Simulation summary

crystal  symmetry  system  functional  remark  calculated energy gap [eV]  experimental value
AlAs (aluminium arsenide)  -  +2% biaxial strain parallel to (111), zero out-of-plane strain  B3LYP  -  2.8  unstrained AlAs (zincblende, F-43m): band gap 2.15 eV (298 K)
trigonal trimagnesium diarsenide  -  -  GW (G₀W₀@PBE)  -  1.3  Mg3As2 (cubic, Ia-3): band gap 2.6 eV
magnesium metasilicate ilmenite  -  -  LDA  -  6.5  MgSiO3 (enstatite, Pbca): band gap 8.8 eV (300 K, normal-incidence specular reflectance)
In2AlAs2Sb  I-4m2  -  GGA-PBE  doubtful: the gap is so narrow that the bands may be crossed or inverted  0.0  -
scandium aluminum nitride (Sc2AlN3)  I4/mmm  +1.5% uniaxial deformation along [001]  PBE0  -  2.1  -
BAlP2  P-4m2  -  HSE06@PBE  -  1.3  -
defect chalcopyrite CdAl2Se4  I-4  -  HSE06  -  3.1  band gap 3.07 eV (single crystal, 85 K, transmittance and reflectance)
NaCl-type calcium monoselenide  -  -  HSE06@PBE  -  3.1  band gap 3.85 eV (NaCl type, single crystal, 2 K, indirect, X conduction band to Γ valence band)
B1 barium monotelluride  -  +1.5% uniaxial deformation along [001], cell otherwise fixed  GW (G₀W₀@PBE)  -  2.5  -
HgZnS2  P3m1  -  r²SCAN  -  0.9  -
WSi2C3  P3m1  -  r2SCAN+SOC  -  0.0  -
tin hafnium oxide (SnHfO4)  Cmmm  in the SnGeO4 lattice  PBE0@PBE  -  5.9  -
Al2SbAs  P-4m2  -  PBE0  -  2.0  -
Zn2STe  R3m  -  HSE06@PBE  -  1.1  ZnS0.5Te0.5 (alloy): band gap 2.36 eV
antifluorite disodium telluride  -  -3% uniaxial deformation along [001], cell otherwise fixed  HSE06@PBE  -  2.9  -
Sr2SO  P4/mmm  -  GGA-PBEsol  -  2.1  -
CaCl2 (calcium dichloride)  Fm-3m  -  revTPSS  -  5.2  CaCl2 (Pnnm): band gap 10.5 eV (single crystal, XPS and quantum yield)
MgCdS2  P3m1  +3% uniaxial strain along [0001], other dimensions held  PBE0@PBE  -  3.5  -
alpha-alane (aluminium hydride)  -  at p = 3 GPa  HSE06@PBE  -  3.8  AlH3 (R-3c) at ambient pressure: optical gap 3.72 eV (powder, UV-vis diffuse reflectance absorption edge)
rock salt lead(II) selenide  Fm-3m  -3% uniaxial deformation along [001]  GGA-PBEsol  doubtful: the gap is so narrow that the bands may be crossed or inverted  0.0  unstrained PbSe (Fm-3m): band gap 0.28 eV (300 K, direct)
tin silicide (Sn5Si3)  P-43m  -  HSEsol  -  0.4  -
Li2CN2  I4/mmm  -  GW (G₀W₀@PBE)  -  5.8  -
ZnO (zinc(II) oxide)  -  ε_biax = +1.5% in the (0001) plane  GGA-PBE  -  0.7  unstrained ZnO (P63mc): band gap 3.4 eV (0 K)
Pt-Cu compound PtCu3  Pm-3m  at p = 12 GPa  GGA-PBEsol  -  0.0  PtCu3 (ordered L1_2, Pm-3m) at ambient pressure: band gap 0 eV (metallic, no gap)
CdZnSeTe  P3m1  -  HSEsol  -  0.7  -
cristobalite-type boron orthophosphate  -  ε_biax = +3% in the (100) plane  r²SCAN  -  7.9  -
Al4PAsSb2  I-42m  -  GGA-PBEsol  -  0.6  -
KF  Fm-3m  at 5 GPa  GGA-PBE  -  6.6  KF (rocksalt, Fm-3m) at ambient pressure: band gap 10.9 eV (80 K, direct, Γ15(3/2)-Γ1 interband threshold, optical absorption)
β-molybdenum monoboride  Cmcm  -  RPBE  -  0.0  band gap 0 eV (β, metallic, no gap)
silver thallium iodide (AgTlI2)  I4/mcm  -  GGA-PBEsol  -  1.2  -
Ta-W compound TaW3  Pm-3m  -  revPBE  -  0.0  -
rock salt sodium fluoride  -  at p = 3 GPa  r2SCAN+rVV10  -  7.7  NaF (Fm-3m) at ambient pressure: band gap 11.5 eV (approximate)